Within DFT-LDA, K2CaMgF6 in Fm-3m is found to have an atomic volume of 14.1 Å3/atom.
Sn<sub>2</sub>Pd<sub>3</sub>Ca<sub>2</sub> in R3m was studied in GGA-PBEsol, where its B<sub>0</sub> equals 78 GPa.
PbTiScNaO<sub>6</sub> in R3 was studied in r²SCAN, where its static relative permittivity equals 20.4.
Au<sub>4</sub>LaSb in F-43m was studied in GGA-PBEsol, where its ΔH<sub>f</sub> equals -0.48 eV per atom.
GaK<sub>4</sub>Br<sub>5</sub> in I4 was studied in PET-MAD-S 1.6 (machine-learned potential), where its C44 equals 4.59 GPa, its Hill-averaged Poisson ratio equals 0.271, its longitudinal sound velocity v<sub>l</sub> (polycrystalline) equals 2.923 km s⁻¹, its transverse elastic wave velocity in the polycrystal equals 1.639 km s⁻¹ and its Debye temperature from elastic constants equals 165.0 K.
Ru<sub>3</sub>Ta<sub>2</sub>C<sub>2</sub>N<sub>3</sub> in P3m1 was studied in r²SCAN, where its atomic volume equals 10.8 Å3/atom.
C40 CrSi2 in P6222 (at 5 GPa) was studied in GGA-PBEsol (remark: without LO-TO splitting), where its highest-frequency Γ mode without LO–TO splitting equals 500 cm-1. As measured, CrSi2 (P6222) has a highest zone-centre phonon of 456 cm⁻¹ (the highest Raman-active mode, at 295 K, by Raman spectroscopy, on a single crystal).
wurtzite ZnSe in P6<sub>3</sub>mc ((10-10) plane strained biaxially by -4.5%) was studied in PET-OMAD-S (machine-learned potential), where its E<sub>strained</sub> − E<sub>unstrained</sub> equals 32.94 meV per atom and its average in-plane stress (σ<sub>xx</sub> + σ<sub>yy</sub>)/2 (tensile > 0) equals -5.314 GPa.
Hf2Te in I4/mmm was studied in GGA-PBEsol, where its atomic volume equals 21.2 Å3/atom.
Within vdW-DF2, ordered MgS<sub>0.25</sub>Se<sub>0.75</sub> in Pm-3m (-1.5% [001] uniaxial strain) is found to have an E<sub>strained</sub> − E<sub>unstrained</sub> of 1.304 meV per atom and a uniaxial stress (tension positive) of -1.327 GPa.
ordered In0.6Ga0.2Al0.2As in Cm was studied in r²SCAN, where its directionally averaged hole effective mass (harmonic mean) equals 0.102 m_e.
BaHfN2 in P4/nmm was studied in B3PW91, where its theoretical smallest valence-to-conduction band gap at the same k-point equals 2.698 eV. Experimentally, it has a smallest direct gap of 2.18 eV (298 K, diffuse reflectance).
Within HSE, ordered WS<sub>0.5</sub>Te<sub>1.5</sub> in P-3m1 (remark: doubtful: it includes the strain energy of another functional's geometry) is found to have a ΔH<sub>f</sub> of -0.25 eV per atom.
AuCuCl6 in R-3 was studied in r²SCAN (remark: without LO-TO splitting), where its highest-frequency Γ mode without LO–TO splitting equals 299 cm-1.
Within CAM-B3LYP, Al<sub>3</sub>In<sub>2</sub>P<sub>2</sub>Sb<sub>3</sub> in R3m is found to have an atomic volume of 27.7 Å3/atom.
CuPdLa<sub>2</sub>Ge<sub>2</sub> in P-6m2 (+0.8% [1-100] uniaxial strain) was studied in r²SCAN, where its atomic volume equals 22.7 Å3/atom.
Within r²SCAN, CuNiRu<sub>2</sub> in R-3m is found to have an atomic volume of 12.5 Å3/atom.
InZnRh<sub>2</sub> in P4/mmm ((110) plane strained biaxially by -1%) was studied in GGA-PBEsol, where its density of electronic states g(E) within roughly 0.2 eV on either side of the Fermi level equals 0.318 states/eV per atom, its mean Fermi speed equals 6.138 10⁵ m/s, its E<sub>strained</sub> − E<sub>unstrained</sub> equals 3.259 meV per atom and its average in-plane stress (σ<sub>xx</sub> + σ<sub>yy</sub>)/2 (tensile > 0) equals -3.644 GPa.
Within r²SCAN, Lu<sub>2</sub>S<sub>3</sub> in R-3 is found to have a cell parameter a of 6.697 Å, a c of 18.94 Å, a mass density of 6.041 g cm⁻³ and an average nearest-neighbor distance of 2.643 Å. As measured, Lu2S3 (rhombohedral, R-3c) has a density of 6.26 g/cm³ (298 K).
Sn<sub>2</sub>Ge<sub>2</sub>RuP<sub>4</sub> in P1 was studied in HSE12s, where its directionally averaged hole effective mass (harmonic mean) equals 0.331 m_e, its Hill shear modulus equals 71.04 GPa, its E<sub>VRH</sub> equals 173.3 GPa, its Γ-point frequency of the computational cell's topmost phonon branch equals 405.3 cm-1, its Hill-averaged Poisson ratio equals 0.220 and its longitudinal sound velocity v<sub>l</sub> (polycrystalline) equals 5.912 km s⁻¹.
Within PBEsol0+SOC, Ba<sub>4</sub>SbI<sub>5</sub> in C2/m is found to have an atomic volume of 49.3 Å3/atom.
SnSi<sub>5</sub> in Imm2 was studied in GFN1-xTB (tight binding), where its B<sub>0</sub> equals 84 GPa.
Within GGA-PBEsol, Cu2AgFrTe2 in C2/m, no. 12 (remark: doubtful) is found to have a mean clamped-ion dielectric constant of 6.157 and a direction-averaged n(0) of 2.481.
Ag<sub>2</sub>CsF<sub>3</sub> in Immm was studied in SevenNet-0+D3(BJ) (machine-learned potential), where its atomic volume equals 19.4 Å3/atom.